Simulation summary

GGA-PBEsol gives CoPt2NiSi4 [Pm] an atomic volume of 13.2 Å³/atom.

Experimentally, GaN (P63mc) has a volume of 11.52 Å³/atom (diffraction). DFT-LDA gives wurtzite gallium nitride [P63mc] an atomic volume of 11.2 Å³/atom.

Experiment gives unstrained Se (P3221) a volume of 27.10 Å³/atom (diffraction). PBE+D3 predicts that t-selenium ((0001)-plane biaxial strain: +0.5%) has an atomic volume of 26.2 Å³/atom.

PET-OMAD-S+D3(BJ) (machine-learned potential) predicts that Sc3InN4 [R-3m] ((0001)-plane biaxial strain: -3%) has an atomic volume of 10.7 Å³/atom.

GGA-PBEsol gives Hf3N4 (hafnium(IV) nitride) [I-43d] an atomic volume of 15.1 Å³/atom.

In experiments on PbSnO3 (Fd-3m), the volume is 15.39 Å³/atom (diffraction). GGA-PBE predicts that PbSnO3 (lead metastannate) [P4/mbm] has an atomic volume of 14.0 Å³/atom.

r2SCAN meta-GGA gives ScBiAl2O6 [R3] ((0001)-plane biaxial strain: +3%) an atomic volume of 10.8 Å³/atom.

GGA-PBE predicts that Hf3ZrTi2N6 [Pm] ((001)-plane biaxial strain: +1.5%) has an atomic volume of 11.3 Å³/atom.

When Pt (Fm-3m) is measured, the volume is 15.08 Å³/atom (diffraction). revTPSS gives fcc platinum an atomic volume of 15.0 Å³/atom.

vdW-DF-cx predicts that MnCo3PtNi3 [P-4m2] has an atomic volume of 11.2 Å³/atom.

EAM (force field) predicts that Fe2CoNi [Pmmm] ((100)-plane biaxial strain: +2%) has an atomic volume of 11.7 Å³/atom.

GGA-PBE gives Nb3Cr2N5 [C2/m] ((100)-plane biaxial strain: +3.6%) an atomic volume of 10.5 Å³/atom.

PET-OMAD-S (machine-learned potential) predicts that WS3 (tungsten trisulfide) [P6/mmm] has an atomic volume of 27.0 Å³/atom.

PET-OMat-S (machine-learned potential) gives In4AlP5 [R3m] (-3% biaxial strain in the (0001) plane) an atomic volume of 24.1 Å³/atom.

GGA-PBEsol gives Ge4S2SeTe [Cm] (uniaxially strained by +3% along [001]) an atomic volume of 21.7 Å³/atom.

GGA-PBE gives FePtNi6 [Pmm2] an atomic volume of 11.7 Å³/atom.